Computed values

[HSE06] MgZn6O7 (space group Cm), neutral H interstitial, 28-atom cell: calculated width of the largest electronic gap close to EF = 2.325 eV, calculated HOMO-LUMO gap = 0.000 eV
[r2SCAN] Sc4Ru3Si (space group P4/mmm, No. 123), neutral ruthenium-on-silicon antisite, 32-atom cell: density of states within about 0.4 eV of the Fermi energy = 0.545 states/eV per atom
[HSE06] ordered Mg0.25Zn0.75S0.25Se0.75 (space group Cm, No. 8): calculated minimum direct band gap = 2.744 eV
[N12] NbAu2 (space group P6/mmm, No. 191), aluminum replacing niobium, 1 in 9 (remark: doubtful): ΔE_sub = 0.6 eV
[mBEEF] LiInSi2O6 (space group C2/c), (001) surface, 7.6 Å film: calculated minimum direct band gap = 2.138 eV
[HSE06] Rh2NiGe (space group Fm-3m) (remark: doubtful: the cells may be in different spin or electronic states, so their differences needn't come from the stated change): magnetic moment per atom = 0.4 μB/atom [experimental value: saturation moment per atom 0.1425 μB (4.2 K, magnetization)]
[HSE06] CsZnInP2(010) surface (space group C2/m, No. 12), 6.2 Å film: VBM depth below vacuum = 3.9 eV
[PBEsol+SOC] K2Pd2CoS4 (space group Fmmm), (110) surface, 5.3 Å film: magnetic moment per atom = 0.3 μB/atom
[r²SCAN+rVV10] Mo3VS3Se5 (space group P3m1): density of states within about 0.4 eV of the Fermi energy = 0.192 states/eV per atom, spin polarization near the Fermi level = -16.72 %, max. atomic spin moment ms = 1.024 Bohr magnetons
[r2SCAN] KNa2Au3P2 (space group R-3m, No. 166): a-axis length = 5.863 Å, lattice parameter c = 18.78 Å
[r²SCAN+rVV10] Mg2Cd4S5Se (space group Cm, No. 8), neutral interstitial magnesium, 36-atom cell (remark: doubtful): calculated width of the largest electronic gap close to EF = 1.522 eV
[MACE-MPA-0 (machine-learned potential)] ZnAl2SnN4 (space group Pm), In substituting for Sn, 1 in 4: ΔE_sub = 0.7 eV
[PBEsol] BaLa2Co (space group R3m): a-axis length = 4.057 Å, lattice parameter c = 29.14 Å, volumetric mass density = 5.687 g cm⁻³, average nearest-neighbor distance ⟨dNN⟩ = 3.065 Å, shortest interatomic distance d_min = 2.727 Å
[r2SCAN] ordered Zr0.5Ti0.5Si2 (space group P-1, No. 2): volume = 16 Å^3/atom
[r2SCAN] AuPd2InSn2, (10-10)-oriented slab, about 12 Å thick (on the ordered crystal's own axes), with Pb for the outermost Sn (remark: doubtful: the cells may differ in a second way, such as a distortion that only some of them made, so their differences needn't come from the stated change): work function = 3.9 eV
[HSE06] Pb5Sn2Se7(010) surface (space group C2/m, No. 12), 13.4 Å film: calculated electronic band gap = 1.1 eV